DFT results

Au5 Cu6 Zn1 [Immm], substitutional Hg impurity at the Au site (HgAu) (site 2 of 3), 1 out of 15; r²SCAN+D3(BJ)-ATM; substitution energy: 0.50 eV
hexagonal GeSb₄Te₇, substitutional Pt impurity at the Sb site (PtSb) (site 1 of 2), 1 out of 16; r²SCAN+rVV10; net spin magnetisation per cell: 1 μB; highest spin magnetic moment among all atomic sites: 0.266 μB
melilite-type Ba₂CuGe₂O₇, substitutional N impurity at the O site (NO) (next to 2 Ge), 1 out of 28; HSE06 hybrid DFT; calculated energy gap between occupied and unoccupied states: 1.714 eV; net spin magnetisation per cell: 5 μB; highest spin magnetic moment among all atomic sites: 0.778 μB
O5 Ta1 V1 [Pnma], substitutional As impurity at the O site (As_O) (site 1 of 4), 1 out of 20; B3PW91 (remark: doubtful: differences from other cells or methods may come from unequal k-meshes, smearings or other settings); calculated width of the largest electronic gap close to EF: 1.375 eV; net spin magnetisation per cell: 0.000 μB; highest spin magnetic moment among all atomic sites: 0.000 μB
Mo1 Nb3 W4 [P4mm], (110) face, 11.2 Å thin film; GGA-PBEsol; WF: 4.68 eV
ordered GaP₀.₅As₀.₅ [P2₁/m], neutral As-site vacancy (VAs), 32-atom host supercell, chemical potentials taken from the elemental phases; PBEsol+D3 (remark: doubtful: it includes the strain energy of another functional's geometry); formation energy E_f: 2.44 eV
Ag3 La1 Sb2 [P3̄m1], (101̄0) face, 8.0 Å thin film; HSE06 hybrid DFT (remark: doubtful); WF: 4.11 eV
Al1 Mn1 [Pm3̄m]; r2SCAN meta-GGA; density of states within about 0.4 eV of the Fermi energy: 0.508 states/eV per atom; spin polarization P close to the Fermi level: -39.33 %; highest spin magnetic moment among all atomic sites: 3.377 μB [expt.: Al1 Mn1 (τ, P4/mmm): ordered moment 1.94 μB (for Mn)]
Co2 Ir1 [P6̄m2], (112̄0) face, 5.2 Å thin film; r2SCAN meta-GGA (remark: not the ground state); surface energy σ: 2.62 J/m2
AgAlS2 [Pna21]; GGA-PBEsol; calculated smallest direct gap: 1.978 eV [expt.: AgAlS2 (chalcopyrite, I-42d): band gap 3.13 eV]
As2 Ca1 Ta1 [R3̄m], substitutional Sr impurity at the Ca site (SrCa), 1 out of 7; PET-OMat-S (machine-learned potential); substitution energy: 0.25 eV
Ir3Co [R-3m], (11-20) surface, 5.4 Å film; HSE06 hybrid DFT (remark: doubtful: it includes the strain energy of another functional's geometry); surface energy σ: 3.05 J/m2
Ba3 C4 Co1 [P1̄]; PBEsol+DMFT; largest long-lived d-shell local moment in the paramagnetic state: 0.484 μB; largest equal-time local magnetic moment of any d shell: 1.369 μB; QP mass enhancement: 1.541
Al2 S4 Sr1 [Cccm]; OFR2; formation enthalpy: -1.59 eV atom⁻¹
As3 Ga3 In1 P1 [P1], substitutional Si impurity at the As site (SiAs) (next to 2 Ga and 2 In), 1 out of 12; SevenNet-l3i5 (machine-learned potential); substitution energy: 1.15 eV
Ag3 Co1 Cu2 [C2/m]; r2SCAN meta-GGA (remark: without LO-TO splitting); highest phonon wavenumber at q = 0 (without LO–TO splitting): 229 cm^-1
Fe4 Nb3 P4 Zr1 [Pm]; MACE-MPA-0 (machine-learned potential); bulk modulus B0: 260 GPa
Sb1 Sc1 Se2 Te1 [P1]; HSE06+D3(BJ); calculated width of the largest electronic gap close to EF: 0.718 eV; calculated energy gap between occupied and unoccupied states: 0.718 eV
Ag4 Cu1 Ir1 Ni1 [Cm]; MACE-MPA-0 (machine-learned potential); bulk modulus B0: 122 GPa
La1 Pd2 Sb2 [P4/nmm], (100) face, 4.6 Å thin film; r2SCAN meta-GGA; surface energy σ: 0.70 J/m2
ordered Cd₀.₅Hg₀.₅Se [P1], substitutional Al impurity at the Hg site (AlHg) (site 1 of 2), 1 out of 8; GGA-PBEsol; substitution energy: -0.92 eV
Cs2AuAs [Cmcm]; M06; calculated band gap: 2.09 eV
Mo3 Ni2 O8 [P6₃mc]; OFR2 (remark: doubtful: a label or description may not fit the structure that was computed); density of states within about 0.4 eV of the Fermi energy: 0.315 states/eV per atom; spin polarization P close to the Fermi level: -45.66 %; highest spin magnetic moment among all atomic sites: 1.547 μB [expt.: ordered moment 1.1 μB (hexagonal, polar honeycomb M2Mo3O8 type, single crystal, for Ni, 2 K, single-crystal neutron diffraction)]
Pd3 Se8 [R3̄], neutral O interstitial (Oᵢ), 44-atom host supercell, chemical potentials taken from the elemental phases; r2SCAN meta-GGA; formation energy E_f: -0.07 eV